DFT results

DFT (r2SCAN) gives Sc₂HfTaCN₃ (space group P4mm) an elastic shear modulus of 196 GPa and a Young's modulus E of 469 GPa.
DFT (r2SCAN) gives t-hafnium(IV) oxide an elastic shear modulus of 64 GPa and a Young's modulus E of 173 GPa. Measurements on HfO2 (P21/c) find a shear modulus of 109.2 GPa (powder, sonic resonance at room temperature). Measurements on HfO2 (monoclinic, P21/c) find a Young's modulus of 240 GPa (298 K).
r²SCAN+rVV10 gives indium antimony telluride (space group Immm) an elastic shear modulus of 27 GPa and a Young's modulus E of 69 GPa.
DFT (r2SCAN) predicts that SrLaAlGeO₆ (space group F4̄3m) has an elastic shear modulus of 135 GPa and a Young's modulus E of 331 GPa.
DFT (r2SCAN) gives ZnGa2ON2 (space group P3m1) an elastic shear modulus of 86 GPa and a Young's modulus E of 223 GPa.
DFT (r2SCAN) predicts that diplatinum silicide (space group I4/mmm) has an elastic shear modulus of 75 GPa and a Young's modulus E of 203 GPa.
DFT (r2SCAN) gives LiMgAlF6 (space group P312) an elastic shear modulus of 60 GPa and a Young's modulus E of 149 GPa.
DFT (r2SCAN) gives Hf₄Ru₇As₆ (space group Amm2) an elastic shear modulus of 82 GPa and a Young's modulus E of 215 GPa.
DFT (r2SCAN) predicts that PbSi₂O₆ (space group P3̄1m) has an elastic shear modulus of 128 GPa and a Young's modulus E of 320 GPa.
r²SCAN+rVV10 gives In₄Bi₃Sb (space group Fm3̄m) an elastic shear modulus of 10 GPa and a Young's modulus E of 25 GPa.
r²SCAN+rVV10 gives sodium pentazolate (space group C2/c) an elastic shear modulus of 6 GPa and a Young's modulus E of 17 GPa.
r²SCAN+rVV10 gives r-boron monosulfide (space group R3̄m) an elastic shear modulus of 49 GPa and a Young's modulus E of 115 GPa.
DFT (r2SCAN) predicts that BaW₆O₁₂ (space group R3̄) has an elastic shear modulus of 79 GPa and a Young's modulus E of 195 GPa.
DFT (r2SCAN) gives CaTcRuGe2 (space group I-4m2) an elastic shear modulus of 43 GPa and a Young's modulus E of 114 GPa.
r²SCAN+rVV10 predicts that NaHgAsS₄ (space group I4̄) has an elastic shear modulus of 10 GPa and a Young's modulus E of 27 GPa.
r²SCAN+rVV10 predicts that CuMgCdInTe4 (space group I-4) has an elastic shear modulus of 17 GPa and a Young's modulus E of 44 GPa.